Simulation summary

the Hf₃ZnN (011) surface (Cmcm) was studied in r²SCAN+rVV10, where its work function equals 3.82 eV. CaPtSi₃ (I4mm) was studied in DFT-r2SCAN, where its formation energy equals -0.68 eV/atom. ZrNBr (zirconium nitride bromide) (R-3m) was studied in r²SCAN+D4, where its volume equals 18.9 Å³/atom. Experiment gives ZrNBr (Pmmn) a volume of 21.37 Å³/atom (diffraction). Within DFT-r2SCAN, TaZn₃ (Pm-3m) (face: (1 0 0)) is found to have a surface energy of the lowest termination of (100) of 1.23 J/m² and a work function of the lowest termination of (100) of 4.15 eV. DyCu2Si2 (I4/mmm) was studied in DFT-r2SCAN (remark: 4f moments left out), where its magnetic moment equals 0.00 μB/atom. the gamma-Cu₉Al₄ (110) surface was studied in the study of adsorption in BEEF-vdW (on RPBE's structures), where its spread of the adsorption energy of S over BEEF-vdW's ensemble equals 0.17 eV. Within r²SCAN+rVV10, Ti₃Sn₂O₁₀ (Cmm2) is found to have a magnetic moment of 0.00 μB/atom. Within DFT-r2SCAN, the Sr₈Bi₅As (100) surface (I-4) (remark: on (100), next to As and Sr) is found to have a barrier to splitting adsorbed N2 in r2SCAN of 2.92 eV, a barrier to splitting gaseous N2 in r2SCAN of 2.72 eV, an energy of N2's fragments side by side in r2SCAN of 1.02 eV and a transition-state energy for splitting N2 in r2SCAN of 2.716 eV. Within r²SCAN+rVV10, the (102) surface of Th2ZnGa3 (Fmmm) is found to have a surface energy of 1.51 J/m2. Within DFT-PBEsol, YCuOSe (P4/nmm) is found to have a formation energy of -2.02 eV/atom. AgAlSnSe₄ (I-4) was studied in r²SCAN+rVV10, where its volume equals 26.5 Å³/atom. Ba2TeF2 (I4/mmm) was studied in r²SCAN+rVV10, where its volume equals 26.4 Å³/atom. Within DFT-r2SCAN, rock-salt HfN (Fm-3m) is found to have a bulk modulus of 284 GPa. When HfN (Fm-3m) is measured, the bulk modulus is 306 GPa (rock salt, from single-crystal elastic constants). Within r²SCAN+rVV10, ordered GaSb₀.₇₅As₀.₂₅ (P-43m) is found to have a bulk modulus of 59 GPa. AgHg₂AlTe₄ (I-42m) (species: H2O) was studied in r²SCAN+rVV10, where its energy given off on taking up H2O equals 2.18 eV per molecule and its mass that the first step takes up as H2O equals 2.6 %. Within an optimally tuned hybrid (PBE-based, with a spin-orbit correction), LN-type zinc metastannate is found to have a theoretical excess of the least direct gap over the band gap, by the optimally tuned hybrid of 0.00 eV.